Computed values

- lanthana (C2/m), substitutional nitrogen on the oxygen site (N(O)) (4-fold site), -2.4% (10-10) epitaxial strain, dopant fraction 1/24: WC net spin moment of the cell 1 μB, largest spin moment on one atom 0.672 μB
- AgGaTe2 (I-42d), (110) surface, 4.4 Å film: PBEsol surface energy 0.28 J/m²
- nickel disilicide (I4/mcm), neutral interstitial carbon (C(i)), in-plane strain: +0.8% biaxial, plane: (001), cell size: 24 atoms, μ_Si at the Si-rich limit: PBE (remark: doubtful: it includes the strain energy of another functional's geometry) formation energy 2.10 eV
- SnGe2O6 (C2): LDA volume 13.7 Å³ per atom
- ordered Hf0.5Zr0.5Si (Pmn2_1), neutral silicon vacancy (V(Si)) (next to 4 Hf, 2 Si and 3 Zr), relative to the pure elements, supercell of 32 atoms: PBEsol formation energy 2.99 eV
- CuInAl, slab cut parallel to the (110) plane, roughly 9 Å in thickness, outermost In sites occupied by Ga: LDA (remark: doubtful) density of states within about 0.2 eV of the Fermi level 0.495 states/eV per atom
- ordered InSe0.5S0.5 (R3m), atomically thin sheet, 1L: HSE06@PBE (remark: doubtful) electron affinity 4.06 eV
- Cs6OCl4 (R-3c), substitutional tellurium on the chlorine site (Te(Cl)) (8-fold site), 1 in every 16 substituted: MACE-MPA-0 (machine-learned potential) substitution energy 1.97 eV
- CdZnO2 (R3m), (11-20) surface, 6.9 Å film: PBE ionization energy 5.73 eV
- MoGeSi (I4mm), neutral germanium vacancy (V(Ge)), periodic cell with 27 atoms: PBEsol density of states within about 0.4 eV of the Fermi level 0.394 states/eV per atom
- (010) V2HfTa2C5 surface (Immm), t_film = 8.8 Å: r2SCAN (remark: doubtful: it includes the strain energy of another functional's geometry) surface energy 1.39 J/m²
- TaNbC2 (R-3m), neutral Ta-on-Nb antisite, 28-atom cell: r2SCAN mean outward shift of the defect site's first shell of neighbours -0.021 Å, largest shift of a host atom 0.023 Å
- ordered In0.5Ga0.5S0.5Se0.5 (R3m): PBE+D3(BJ) formation energy -0.53 eV per atom
- ordered Hf0.5Zr0.25Ti0.25O2 (Pmm2), neutral hafnium vacancy (V(Hf)) (site 1 of 2), periodic cell with 24 atoms: HSEsol (remark: doubtful: the moment doesn't fit the electron count, so bands are partly filled on this k-mesh) calculated widest gap near the Fermi level 1.222 eV, calculated gap between filled and empty levels 0.000 eV, net spin moment of the cell 3.5 μB, largest spin moment on one atom 0.632 μB
- In3Ga5Se8 (Cm), sheet, 1 layer: PBE+D3 ionization energy 5.80 eV
- ordered Mg0.5Zn0.5Ge0.5Si0.5O3 (R3): PBE formation energy -2.13 eV per atom
- NiCu5 (P2/m): EAM (force field) volume 11.7 Å³ per atom
- Co6Pd (C2/m): vdW-DF-C09 density of states within about 0.2 eV of the Fermi level 1.137 states/eV per atom, spin polarisation near the Fermi level -73.43 %, largest spin moment on one atom 1.708 μB
- (110) zinc-blende ZnS surface, t_film = 11.4 Å: PBE0@PBE ionization energy 7.26 eV; vs expt.: ionisation energy 7.5 eV ((110) face, photoemission)
- (10-10) AuCuIn2 surface (P-3m1), t_film = 10.9 Å: AM05 work function 3.73 eV
- Ge3Sb2Se3Te3 (Cm): r2SCAN mean distance from Se to its 2 nearest neighbours 2.709 Å
- ZrO2 (P42/nmc), (100) surface, 10.8 Å film: PW91 calculated smallest direct gap 3.413 eV; vs expt.: ZrO2 (tetragonal, P42/nmc): smallest direct gap 5.87 eV (film, nanostructure, 5 nm layers in Al2O3 nanolaminate, Al2O3 absorption subtracted, optical transmission and reflection)
- GeSi5 (P-1), substitutional arsenic on the germanium site (As(Ge)), 1 in every 4 substituted: PET-OMat-S (machine-learned potential) substitution energy 0.29 eV
- (11-20) Ge4Si3C surface (R3m), t_film = 5.6 Å: LDA (remark: doubtful: it includes the strain energy of another functional's geometry) surface energy 0.90 J/m²
- NbWTe4 (Cm), atomically thin sheet, 1L: PBE+D3(BJ) work function 4.91 eV
- (100) theta-aluminum oxide surface (C2/m), t_film = 11.5 Å: LDA ionization energy 7.27 eV
- Mg4SnSiO8 (F-43m): PBEsol volume 10.4 Å³ per atom
- TiSiO4 (Cmmm): LDA hole mass (harmonic mean over directions) 1.741 m_e, shear modulus (Hill average) 155.1 GPa, Young's modulus (Hill average) 391.8 GPa
- stishovite (silica) (P4_2/mnm), (100) slab, t_film = 10.5 Å: PBEsol surface energy 1.29 J/m²; vs expt.: SiO2 (amorphous): mean surface energy 0.27 J/m² (surface enthalpy)
- (100) RuCuAl4 surface (I422), t_film = 5.9 Å: rev-vdW-DF2 (remark: doubtful: it includes the strain energy of another functional's geometry) surface energy 1.74 J/m²
- (11-20) wurtzite tin carbide surface, 3.5 Å layer with hydrogen surface passivation: LDA distance between the film's outermost nuclei other than H 1.781 Å, shortest distance between two atoms other than H 2.142 Å
- (010) ordered CoSi0.25Ge0.75 surface (Cm), t_film = 5.5 Å: SevenNet-l3i5 (machine-learned potential) surface energy 1.46 J/m²